DFT results

## Ge9Si7 (space group Cm)
PET-MAD-S 1.6 (machine-learned potential) results
formation energy: 0.00 eV per atom

## CuPt-ordered Ga₂AsSb
rSCAN results
remark: doubtful: it includes the strain energy of another functional's geometry
formation energy: -0.30 eV per atom

## cubic CsO₄Cl
GW (G0W0@PBE) results
calculated smallest direct gap: 8.539 eV

## Li₂TaNbO₆ (space group R-3), under biaxial strain of +2% in the (0001) plane, other dimensions fixed
PBEsol results
mean in-plane stress, positive in tension: 5.827 GPa

## ZrTaF₆ (space group I4/mmm)
PBE results
volume: 18.1 Å³ per atom

## AuTe₂Cl (space group Cmcm), ε_[100] = +1%, uniaxial
PBE results
lattice constant a: 4.157 Å
lattice constant b: 12.54 Å
lattice constant c: 8.722 Å
density: 7.125 g/cm³
mean distance to the nearest neighbour: 2.854 Å
shortest distance from Cl to its first shell of neighbours: 3.244 Å
lab value: AuTe2Cl (Cmcm): a = 4.02, b = 11.867, c = 8.773 Å (diffraction, on the paper's own axes)

## WPCl, sheet, +1% biaxial strain in its plane
HSE06@PBE results
calculated smallest direct gap: 1.519 eV

## MnGa4 (space group Im-3m), +3.6% biaxial strain in the (001) plane, other dimensions held
PBEsol results
mean distance to the nearest neighbour: 2.447 Å
shortest distance from Mn to its first shell of neighbours: 2.447 Å
longest distance from Mn to its first shell of neighbours: 2.447 Å

## Sr₂SbNbO₆ (space group Pmm2)
PBE results
remark: doubtful: it includes the strain energy of another functional's geometry
formation energy: -2.30 eV per atom

## GeO (space group P4/nmm), at 1 GPa
r²SCAN+rVV10 results
lattice constant a: 3.545 Å
lattice constant c: 4.241 Å
density: 5.524 g/cm³
mean distance to the nearest neighbour: 2.049 Å
shortest distance from Ge to its first shell of neighbours: 2.049 Å
longest distance from Ge to its first shell of neighbours: 2.049 Å

## GaP (space group R-3m)
r2SCAN results
lowest optical phonon at the zone centre (negative if imaginary): 81.89 cm⁻¹

## CaY₂CrO₆ (space group R-3)
MACE-MPA-0 (machine-learned potential) results
volume: 13.1 Å³ per atom

## InGaAlP₃ (space group P3m1)
GW (G0W0@PBE) results
calculated smallest direct gap: 1.836 eV

## KLaZr₂O₆ (space group P4/mmm)
PBEsol results
mean electron effective mass: 0.56 electron masses

## Sn₂GeSiO₈ (space group I-4)
PBEsol results
mean electron effective mass: 0.21 electron masses

## RuCo₂Si₆ (space group P-3m1)
SevenNet-l3i5 (machine-learned potential) results
lowest optical phonon at the zone centre (negative if imaginary): 99.58 cm⁻¹

## TiWN (space group Cm)
PBEsol results
density of states within about 0.2 eV of the Fermi level: 0.368 states/eV per atom

## wurtzite InSb
PBE results
density: 5.377 g/cm³
mean distance to the nearest neighbour: 2.871 Å
lattice constant a: 4.681 Å
lattice constant c: 7.699 Å
shortest distance from In to another atom: 2.871 Å
lab value: InSb (P63mc): a = 4.571, c = 7.522 Å (nanostructure, X-ray diffraction); InSb (cubic, F-43m): density = 5.78 g/cm³

## RuIrNiCu (space group Pmm2)
PBE results
lattice constant a: 2.686 Å
lattice constant b: 3.716 Å
lattice constant c: 5.183 Å
density: 13.34 g/cm³
mean distance to the nearest neighbour: 2.569 Å
shortest distance from Ni to its first shell of neighbours: 2.573 Å

## GaIn₂BP₄ (space group Pm)
HSE06@PBE results
calculated smallest direct gap: 0.817 eV

## InGa2Al2As5 (space group Cm)
r2SCAN results
hole mass (harmonic mean over directions): 0.184 m_e

## Ga₃As₂P (space group P3m1), at the lattice parameters of In₃As₂P
PET-MAD-S 1.6+D3(BJ) (machine-learned potential) results
elastic constant C44: 31.25 GPa
Poisson's ratio (Hill average): 0.041
longitudinal speed of sound in a polycrystal: 4.162 km/s
transverse speed of sound in a polycrystal: 2.879 km/s
elastic Debye temperature: 310.5 K

## Ge₇C (space group C2/m)
GFN1-xTB (tight binding) results
density of states within about 0.4 eV of the Fermi level: 0.103 states/eV per atom
shear modulus (Hill average): 37.36 GPa
Young's modulus (Hill average): 96.85 GPa
Poisson's ratio (Hill average): 0.296
Vickers hardness (empirical estimate): 5.641 GPa
longitudinal speed of sound in a polycrystal: 5.028 km/s

## C15 ScAl₂ (space group Fd-3m)
RPBE results
volume: 18.6 Å³ per atom